Calculated properties

Within r2SCAN+D3(BJ), MgMoO4 (C2/c) is found to have a cell volume per atom of 11.1 A^3/atom. When MgMoO4 (C2/m) is measured, the volume is 13.23 Å³/atom (293 K, diffraction).
NbRh$_2$ (#63) (on the lattice of WRh2) was studied in DFT-r2SCAN, where its avg. NN distance r$_{NN}$ equals 2.676 Å and its mean bond length between the Nb site and its 12 nearest neighbours equals 2.722 Å.
Within DD-r2SCANH, Ta$_2$O$_5$ (#65) (at 9 GPa) is found to have a calculated energy gap of 4.48 eV. When Ta2O5 (Amm2) at ambient pressure is measured, the band gap is 4.0 eV (powder, diffuse reflectance).
orthorhombic CsPbBr3 (Pnma) (-2.4% uniaxial strain along [100]) was studied in TPSS, where its calculated minimum direct band gap equals 3.142 eV.